Simulation summary

Q: What does HSEsol give for triclinic Mg4Be7SiTe12 (P1, triclinic)?
A: The volume is 25.5 Å³/atom.

Task: estimate the r2SCAN+rVV10 result for orthorhombic CuInHfS4(013) surface (Imma, orthorhombic) (remark: may be polar).
Answer: surface energy 0.71 J/m2

Q: What does r2SCAN give for trigonal CoSi4 (P3121, trigonal)?
A: The magnetic moment is 0.00 μB/atom.

Q: What does r2SCAN give for monoclinic Ca9Ge2S8 (Cm, monoclinic)?
A: The volume is 23.6 Å³/atom.

Q: What does r2SCAN give for tetragonal Ti2TaMnCo4 (P4/mmm, tetragonal)?
A: The density is 8.85 g/cm³, the energy above competing phases is 24 meV/atom, the cohesive energy is 5.24 eV/atom and the states at Fermi level is 0.49 per eV per atom.

Q: What does r2SCAN give for cubic dinickel boride (Ni2B) (Pa-3, cubic)?
A: The bulk modulus is 224 GPa.
Measurements on Ni2B (I4/mcm) find a bulk modulus of 236.8 GPa (powder, high-pressure X-ray diffraction).

Task: estimate the r2SCAN result for orthorhombic LaYMgTeSe3 (Pnma, orthorhombic).
Answer: magnetic moment 0.00 μB/atom

Q: What does r2SCAN give for trigonal AlSiCN(10-10) surface (P3m1, trigonal) (remark: may be polar)?
A: The surface energy is 2.79 J/m2.

Task: estimate the r2SCAN result for cubic Sr4NiFe3O12 (Im-3m, cubic).
Answer: formation energy -2.18 eV/atom

Task: estimate the r2SCAN+rVV10 result for rhombohedral FrRbS(0001) surface (R-3m, rhombohedral).
Answer: semilocal ionisation energy 2.59 eV and semilocal electron affinity 0.71 eV

Task: estimate the r2SCAN result for trigonal Cs2NaFe2Co10As36 (P-3, trigonal).
Answer: bulk modulus 116 GPa

Q: What does r2SCAN+U give for trigonal NiU2O6 (P321, trigonal)?
A: The shear modulus is 59 GPa and the Young's modulus is 158 GPa.

Q: What does r2SCAN give for hexagonal Mo2Ge2C (P63/mmc, hexagonal)?
A: The volume is 14.7 Å³/atom.

Q: What does r2SCAN give for a neutral Pd vacancy in PdAl2 (Im-3m)?
A: The change of the net moment by a vacancy is 0.00 μB.

Task: estimate the r2SCAN result for rhombohedral Mo3AsTe3 (R-3, rhombohedral) (no spin).
Answer: calculated band gap 0.00 eV

Q: What does r2SCAN+rVV10 give for In2Al3As5 (Pmn21)?
A: The calculated band gap is 1.00 eV.

Task: estimate the r2SCAN result for trigonal CaTi6C3O6 (P-31m, trigonal).
Answer: bulk modulus 142 GPa

Task: estimate the r2SCAN result for hexagonal ZrFeP (P-62m, hexagonal) (no spin).
Answer: volume 13.9 Å³/atom

Task: estimate the r2SCAN result for orthorhombic Be3WN4 (Pmn21, orthorhombic).
Answer: electronic permittivity by r2SCAN 5.86

Q: What does r2SCAN give for monoclinic CaGa4(10-1) surface (C2/m, monoclinic)?
A: The surface energy is 0.64 J/m2.

Q: What does r2SCAN+D4 give for triclinic TaMoSb3S4 (P-1, triclinic)?
A: The calculated band gap is 0.00 eV.

Task: estimate the r2SCAN result for tetragonal Gd4Si2O7S3(001) surface (I41/amd, tetragonal).
Answer: surface energy 0.80 J/m2

Q: What does r2SCAN+D4 give for monoclinic In2Se7 (P21/c, monoclinic)?
A: The volume is 30.0 Å³/atom.

Q: What does r2SCAN give for cubic Ca3MgIr4Ge12 (Pm-3n, cubic)?
A: The density is 8.07 g/cm³, the cohesive energy is 4.59 eV/atom and the states at Fermi level is 0.291 per eV per atom.